Calculations on Y2PdAg [P4/mmm] with DFT (LDA) yield a density of states within about 0.2 eV of the Fermi energy of 0.779 states/eV per atom and an average v_F of 5.191 10⁵ m/s.

With hybrid DFT (HSE06), we obtain for tetragonal ZrIr2In [P4/mmm, No. 123] a density of states within about 0.2 eV of the Fermi energy of 0.261 states/eV per atom, a VRH shear modulus G of 92.96 GPa, an aggregate Young's modulus Y (VRH) of 243.7 GPa, an elastic stiffness coefficient c11 of 303.7 GPa, an elastic stiffness coefficient c12 of 160.9 GPa and an elastic stiffness coefficient c13 of 162.4 GPa.

Calculations on tetragonal ZrSnO4 [I41/amd, No. 141] with DD-PBE0 yield a calculated bandgap energy of 4.88 eV.

Calculations on rock salt baria [Fm-3m, No. 225] with HSEsol yield a calculated bandgap energy of 3.23 eV. As measured, it has a band gap of 4.2 eV (single crystal).

Calculations on tetragonal AgCd2InS4 [I-42m, No. 121] (at p = 3 GPa) with SevenNet-l3i5+D3(BJ) (machine-learned potential) yield an average volume per atom of 23.6 Å3/atom.

Calculations on calcia (CaO) (applied [110]–[001] shear of +1.8%) with PET-OMat-S+D3(BJ) (machine-learned potential) yield an elastic strain energy of 1.006 meV/atom and a shear stress σ_s of 1.282 GPa.

With DFT (LDA), we obtain for tetragonal LaScCu2 [P4/mmm, No. 123] (cell parameters taken from LaScZn2) a density of states within about 0.2 eV of the Fermi energy of 1.032 states/eV per atom and an average v_F of 3.362 10⁵ m/s.

Calculations on tetragonal BaRh2P2 [I4/mmm, No. 139] with PET-OMAD-S (machine-learned potential) yield a VRH shear modulus G of 49.54 GPa, an aggregate Young's modulus Y (VRH) of 124.8 GPa, an elastic stiffness coefficient c11 of 169.3 GPa, an elastic stiffness coefficient c12 of 75.62 GPa, an elastic stiffness coefficient c13 of 48.02 GPa and an elastic stiffness coefficient c33 of 118.4 GPa.

Calculations on Cu2AsTe [P-6m2] with DFT (r2SCAN) yield an electrical resistivity at 300 K of 19.7 μΩ-cm.

Calculations on triclinic Cd3As2O8 [P-1, No. 2] with hybrid DFT (HSE06) yield a minimum optical phonon frequency ω_min at the Γ point (imaginary modes negative) of -46.61 1/cm.

With v2-sregTM, we obtain for In2SnSe5 [P1] a calculated bandgap energy of 1.25 eV.

Calculations on tetragonal Hf5Hg [P4/mmm, No. 123] with DFT (LDA) (remark: without LO-TO splitting) yield an ω_max(Γ) of 153 1/cm.

Calculations on orthorhombic Mo3Ag [Immm, No. 71] with DFT (r2SCAN) yield a ΔE_f of 0.48 eV per atom.

With MACE-MPA-0 (machine-learned potential), we obtain for In2Al5As4Sb3 [R3m] (on the lattice of Ga2Al5As4Sb3) (remark: without LO-TO splitting) an ω_max(Γ) of 371 1/cm.

With DFT-PBEsol, we obtain for tetragonal AgNiGaAl [P4mm, No. 99] a density of states within about 0.2 eV of the Fermi energy of 0.263 states/eV per atom, an average v_F of 8.414 10⁵ m/s, a VRH shear modulus G of 31.45 GPa, an aggregate Young's modulus Y (VRH) of 87.06 GPa, an elastic stiffness coefficient c11 of 170.8 GPa and an elastic stiffness coefficient c12 of 102.9 GPa.

With SevenNet-l3i5 (machine-learned potential), we obtain for RbAgF2 [R-3m] an average volume per atom of 27.5 Å3/atom.

Calculations on tetragonal Cs2ZnCl2Br2 [I4/mmm, No. 139] with r2SCAN-L yield a conduction-band effective mass of 0.53 mₑ.

With DFT-PBEsol, we obtain for Co2NiSi3P6 [C2] an average volume per atom of 16.3 Å3/atom.

Calculations on tetragonal SrMnGe [P4/nmm, No. 129] with PBEsol+DMFT yield a max. long-lived d moment (PM state) of 2.567 μB and a maximum short-time (τ = 0) d-shell moment of 3.003 μB.

Calculations on tetragonal Sr2MnO2Cl2 [I4/mmm, No. 139] with PET-OMat-S (machine-learned potential) yield an average volume per atom of 19.3 Å3/atom.

With DFT (r2SCAN), we obtain for ZnGeN2 [I-42d] (-0.5% biaxial strain in the (001) plane) an average volume per atom of 11.3 Å3/atom. Measurements on unstrained ZnGeN2 (Pna21) find a volume of 11.40 Å³/atom (diffraction).

Calculations on rhombohedral ordered Cd0.4Zn0.6Se0.8Te0.2 [R3m, No. 160] with SevenNet-0 (machine-learned potential) yield a ΔE_f of -0.61 eV per atom.

With DFT (r2SCAN), we obtain for Ga5AlP4As2 [Pmm2] (remark: without LO-TO splitting) an ω_max(Γ) of 436 1/cm.

With optB88-vdW, we obtain for Hf3TaN4 [P4/mmm] a density of states within about 0.2 eV of the Fermi energy of 0.312 states/eV per atom.

Calculations on Zn2SiGePAs3 [P1] with WC (remark: doubtful) yield a conduction-band effective mass of 0.16 mₑ.

With rVV10, we obtain for Pb3O4 [P21/c] (remark: without LO-TO splitting) an ω_max(Γ) of 554 1/cm. Measurements on Pb3O4 (minium, P42/mbc) find a highest zone-centre phonon of 548 cm⁻¹ (powder, 295 K, micro-Raman).

Calculations on CaBeSe2 [I-42d] with PET-OMAD-S (machine-learned potential) (remark: without LO-TO splitting) yield an ω_max(Γ) of 501 1/cm.

With DFT-PBEsol, we obtain for stannite Ag2CoSnS4 a maximum local spin moment of 1.911 μB.

Calculations on SiSTe [R-3m] with rVV10 yield an average volume per atom of 23.3 Å3/atom.

With DFT-PBEsol, we obtain for tetragonal SrZn2InSi [I4mm, No. 107] an elastic stiffness coefficient c33 of 123.1 GPa, an elastic stiffness coefficient c44 of 42.24 GPa, a ħω_p (directional average) of 4.495 eV, an ω_p (basal plane) of 5.122 eV, a ħω_p,c of 2.858 eV and a (ρλ)_avg over directions of 22.32 10⁻¹⁶ Ω m².

With AM05, we obtain for orthorhombic scandium orthoniobate (ScNbO4) [Cmc21, No. 36] ((001)-plane biaxial strain: +2.4%) an average volume per atom of 13.2 Å3/atom.

Calculations on monoclinic ZrTaAlC [Cm, No. 8] with WC yield a density of states within about 0.4 eV of the Fermi energy of 0.354 states/eV per atom.